Computed values

| formula | space group | method | average volume per atom [Å3/atom] | expt. |
|---|---|---|---|---|
| GeB2Se4 | #97 | DFT-LDA | 18.5 | - |
| ScGaN2 | C2/m | r2SCAN meta-GGA | 10.5 | - |
| SnInSb | #186 | OFR2 | 28.8 | - |
| BiCoTi | #216 | r2SCAN meta-GGA | 17.9 | - |
| Au2RhY | #123 | TM | 17.8 | - |
| Ag2BaS2 | #164 | HSE06 hybrid DFT | 24.2 | volume 23.97 Å³/atom (diffraction) |
| Bi4S4I3Cl | #156 | r²SCAN+D3(BJ) | 32.1 | - |
| In2AlBP4 | Amm2 | GFN1-xTB (tight binding) | 21.4 | - |